Computed values

MACE-MPA-0 (machine-learned potential) run on Hf2 O6 Ti1 (Immm, no. 71) finished: volume = 10.4 Å³ per atom
DFT-PBEsol run on NiSi (nickel monosilicide) (P63/mmc, no. 194) (remark: doubtful: it includes the strain energy of another functional's geometry) finished: formation energy = -0.48 eV per atom; vs experimental value: NiSi (Pnma): formation enthalpy = -85.772 kJ/mol
r2SCAN0 run on Al1 N3 Sc2 (I4/mmm, no. 139), +3% uniaxial strain along [110] finished: theoretical smallest direct gap = 2.544 eV
DFT-PBEsol run on Bi1 Cu1 O1 Se1 (P4/nmm, no. 129), -2% biaxial strain in the (110) plane finished: lattice constant a = 3.896 Å, lattice constant c = 8.710 Å, density = 9.238 g/cm³, mean distance to the nearest neighbour = 2.394 Å, shortest distance from Se to its first shell of neighbours = 2.471 Å, longest distance from Se to its first shell of neighbours = 2.471 Å; vs experimental value: unstrained Bi1 Cu1 O1 Se1 (P4/nmm): a = 3.927, c = 8.926 Å (powder XRD); unstrained Bi1 Cu1 O1 Se1 (ZrCuSiAs type, P4/nmm): density = 8.9 g/cm³ (298 K, theoretical density from lattice parameters)